## NaInZrBr6 in R3
vdW-DF-cx results
formation energy from the elements: -1.29 eV/atom

## K2ZnI4 in P21
hybrid DFT (HSE06) results
calculated electronic band gap: 4.31 eV

## Tl4Al3Ge3O12Br in P-43n
DFT (r2SCAN) results
V/N: 19.4 Å3/atom

## Na₂SiP₂ in Ibam, temperature: 300
Boltzmann equation in PET-MAD, on a structure that the potential relaxed and DFT didn't results
relative coherence contribution to the lattice thermal conductivity at 300 K (BTE, machine-learned potential): 12 %
relative contribution of four-phonon processes to the scattering of heat-carrying modes at 300 K, from the Boltzmann transport equation with a machine-learned potential: 15 %
MLIP-BTE mean free path Λ50 at 50% thermal conductivity accumulation at 300 K: 5.1 nm

## CsCuO in Cmcm
r²SCAN+rVV10 results
formation energy from the elements: -1.03 eV/atom

## ThRu in Pm-3m
DFT (r2SCAN) results
calculated density: 12.37 g/cm3
atomisation energy per atom: 6.45 eV/atom
Fermi-level density of states: 0.311 per eV per atom

## Zn2P2S6 in C2/m
r²SCAN+rVV10 results
calculated density: 3.24 g/cm3
E_hull (compound itself excluded from the hull): -2 meV atom⁻¹
atomisation energy per atom: 3.41 eV/atom
experimental value: density 3.24 g/cm³ (monoclinic, calculated from lattice parameters, X-ray)

## Nb5W in P2/m
DFT (r2SCAN) results
calculated density: 10.22 g/cm3
E_hull (compound itself excluded from the hull): 5 meV atom⁻¹
atomisation energy per atom: 6.70 eV/atom
Fermi-level density of states: 1.18 per eV per atom

## Li₃Ge₂Cl₇ in P1
DFT-PBEsol results
static dielectric constant ε0: 19.4

## Li₄H₃ in R3m
rev-vdW-DF2 results
V/N: 9.6 Å3/atom

## germanium(II) telluride in Pmc2₁, start: r²SCAN
derived from G₀W₀@r²SCAN results
calculated absolute deviation of the G₀W₀ quasiparticle gap from 0.8 eV: 0.21 eV

## β-bismuth(I) iodide
r²SCAN+rVV10 results
conduction-band density of states effective mass: 0.38 m_0
electron effective mass in the lightest direction: 0.11 m_0
electron effective mass in the heaviest direction: 2.27 m_0
energy separation to the next conduction band at the CBM: 0.63 eV
hole density-of-states effective mass: 1.54 m_0
lowest hole effective mass in any crystal direction: 0.52 m_0
experimental value: electron mass 0.15 m_e (2.6e+18 carriers per cm³, in the basal plane, Shubnikov-de Haas cyclotron mass)

## WO3 in Fd-3m
r²SCAN, of the electrons alone, at long wavelengths results
index of refraction (n): 2.310
linear birefringence: 0.000
experimental value: WO3 (P21/c): refractive index 2.3, size of the birefringence 0.42 (single crystal, 298 K, maximum birefringence, modified Chaulnes method)

## KScOF₂ in P4/mmm
r²SCAN+rVV10 results
formation energy from the elements: -3.60 eV/atom

## thorium diboride in P6/mmm
PBEsol, Reuss's bound at 300 K results
PBEsol-calculated K_Reuss at 300 K: 158 GPa

## HfAs in Fm3̄m
isotropic Eliashberg theory in r²SCAN results
isotropic Eliashberg Tc: 6.9 K